Calculated properties

Formula	Space group	Case	Functional	Remark	Result	observed
Sr2HfRuO6	No. 124	+1.2% biaxial strain in the (001) plane	DFT (PBE)	doubtful	average DOS within approximately ±0.4 eV of the Fermi level 0.278 states/eV per atom; spin polarization near the Fermi level -49.98 %; largest local spin magnetic moment μ<sub>spin</sub> 1.396 μ_B; strain energy 3.337 meV per atom	-
RbBSe<sub>3</sub>	P2<sub>1</sub>/c, no. 14	+1.6% equibiaxial strain in (100)	r2SCAN meta-GGA	-	atomic volume 28 A^3/atom	unstrained RbBSe3 (P21/c): volume = 26.77 Å³/atom (diffraction)
ZnCdSn<sub>2</sub>O<sub>6</sub>	R3, no. 146	-	DFT (PBEsol)	-	CBM effective mass 0.15 m_0	-
TiSi<sub>3</sub>O<sub>8</sub>	C2, no. 5	under 9 GPa pressure	DFT (PBEsol)	-	atomic volume 11 A^3/atom	-
PbSc<sub>2</sub>ZrO<sub>6</sub>	R32, no. 155	under 8 GPa pressure	DFT (PBEsol)	-	relative change in volume ΔV/V<sub>0</sub> -5.024 %	-
Bi<sub>2</sub>Se<sub>2</sub>Te	-	2D form, biaxially strained in plane by +1%	DFT (PBE)	without LO-TO splitting	top zone-centre optical mode 160 cm^-1	-
perovskite KMgF3	Pm-3m	-	PBE+D4	-	calculated band-gap energy 6.9 eV	-
FeNi2Ge	P4/mmm	+1% biaxial strain in the (001) plane	DFT (PBEsol)	not the ground state	unit cell dimension a 3.566 Å; lattice parameter c 3.551 Å; theoretical density 9.041 g/cm^3; average nearest-neighbor distance 2.516 Å; minimum first-shell coordination distance d<sub>min</sub> of Ni 2.516 Å; distance from nickel to the furthest atom in its first coordination sphere 2.521 Å	-
InSe	-	2D form	DFT-LDA	-	lowest zone-center optical phonon frequency (negative if imaginary) 37.45 cm^-1	-
SnO	-	sheet, +0.8% uniaxial strain in its plane, at right angles to a shortest lattice vector	RPBE	-	strain energy -0.012 meV per atom; σ<sub>2D</sub> (uniaxial, tensile positive) -0.003 N/m	-
VH<sub>2</sub>	Fm-3m, no. 225	cell parameters taken from TiH<sub>2</sub>	DFT-LDA	without LO-TO splitting	top zone-centre optical mode 1197 cm^-1	-
LaCoInGa	Cmmm	-	rSCAN	doubtful: it includes the strain energy of another functional's geometry	ΔH<sub>f</sub> -0.4 eV/atom	-